We ran r²SCAN on CaCuZnAl in R3m and found that its resistivity at 300 K is 12.4 μΩ cm.

We ran r²SCAN on SrAgO2 in P4/mmm and found that its resistivity at 300 K is 14.7 μΩ cm.

When ordered ScTe0.5Se0.5 in P-6m2 (+4.5% uniaxial strain along [0001], other dimensions held) is calculated with r²SCAN, the resistivity at 300 K is 65.1 μΩ cm.

When HfGaZn in Imma (on the lattice of HfGaAl) is calculated with r²SCAN, the resistivity at 300 K is 23.8 μΩ cm.

When fcc Ir (+1.6% uniaxial strain along [110]) is calculated with GGA-PBEsol, the resistivity at 300 K is 4.5 μΩ cm. Experimentally, unstrained Ir (Fm-3m) has a resistivity of 5.26 μΩ cm (300 K, electrical conductivity).

When Sc2AgSi2 in P4/mbm is calculated with r²SCAN, the resistivity at 300 K is 33.9 μΩ cm.

We ran GGA-PBEsol on Sc2TiN in Immm (on the lattice of Sc2ZrN) and found that its resistivity at 300 K is 58.1 μΩ cm.

We ran GGA-PBEsol on D03 Ta3W in Fm-3m and found that its resistivity at 300 K is 9.0 μΩ cm.

We ran r²SCAN on Ta4SbC2As in P-6m2 and found that its resistivity at 300 K is 38.3 μΩ cm.

We ran GGA-PBEsol on Zr4RhGe in I422 and found that its resistivity at 300 K is 96.7 μΩ cm.

We ran r²SCAN on orthorhombic OsB2 in Pmmn (at 3 GPa) and found that its resistivity at 300 K is 25.0 μΩ cm. As measured, OsB2 (orthorhombic, Pmmn) at ambient pressure has a resistivity of 36 μΩ cm (ceramic, 300 K, four-probe ac resistivity).

When V2AuCu in P4/mmm is calculated with r²SCAN, the resistivity at 300 K is 24.9 μΩ cm.

When Mo6Sn2O in Fm-3m is calculated with GGA-PBEsol, the resistivity at 300 K is 147.9 μΩ cm.

When CoPt3Si8 in Cmmm is calculated with r²SCAN, the resistivity at 300 K is 12.8 μΩ cm.

When MoTaW4 in Cmmm is calculated with r²SCAN, the resistivity at 300 K is 5.1 μΩ cm.

When LaCu2Pt3 in Cmmm is calculated with r²SCAN, the resistivity at 300 K is 17.2 μΩ cm.

We ran r²SCAN on HfZr4Ag in P4/mmm and found that its resistivity at 300 K is 68.1 μΩ cm.

When CaZnSi in P4/nmm is calculated with GGA-PBEsol, the resistivity at 300 K is 48.2 μΩ cm.

When ordered W0.75Mo0.25 in P4/nmm (on the lattice of Ta3Mo) is calculated with GGA-PBEsol, the resistivity at 300 K is 8.3 μΩ cm.

We ran GGA-PBEsol on YAgSn in F-43m (remark: doubtful) and found that its resistivity at 300 K is 42.3 μΩ cm.

We ran r²SCAN on Y3Ir2Cu in P4/mmm and found that its resistivity at 300 K is 14.6 μΩ cm.

When NbZrTa2Si2 in Fmm2 (on the lattice of HfZrTa2Si2) is calculated with r²SCAN, the resistivity at 300 K is 39.6 μΩ cm.

When Ti3VC2 in R-3m is calculated with GGA-PBEsol, the resistivity at 300 K is 40.8 μΩ cm.

When WTa2VC3 in R3m is calculated with GGA-PBEsol, the resistivity at 300 K is 52.2 μΩ cm.